DFT results

crystal	space group	system	lab value	method	remark	result
orthorhombic InAl3AsP3	Amm2	-	-	PET-MAD-S 1.6 (machine-learned potential)	-	formation energy per atom -0.6 eV/atom
hexagonal AlSb	P63/mmc	(0001)-plane biaxial strain: +2%	unstrained AlSb (F-43m): highest zone-centre phonon = 319 cm⁻¹ (infrared reststrahlen reflectivity)	DFT (r2SCAN)	without LO-TO splitting	highest optical phonon frequency at Γ 310 cm-1
chalcopyrite LiInS2	I-42d	-	LiInS2 (Pna21): volume = 22.43 Å³/atom (diffraction)	DFT-PBEsol	-	mean atomic volume 22 Å³/atom
ZrGeO4	Cmmm	-	ZrGeO4 (I41/a): bulk modulus = 238 GPa	DFT-PBEsol	-	bulk modulus 218 GPa
hexagonal Na2Ag2SeTe	P-6m2	-	-	hybrid DFT (HSE06)	-	theoretical bandgap energy 0.5 eV
Ga3AlBi3As	Pm	on the lattice of Ga3AlSb3As	-	DFT (r2SCAN)	-	density of states N(E) averaged over approximately E_F ± 0.2 eV 0.041 states/eV per atom
tetragonal Cs2KRbSe2	P-4m2	with the lattice vectors of Cs2KRbTe2	-	r2SCAN+rVV10	-	theoretical E_g (direct) 1.790 eV
hexagonal Zr3PtCu2Al3	P-62m	-	-	DFT (LDA)	-	formation energy per atom -0.7 eV/atom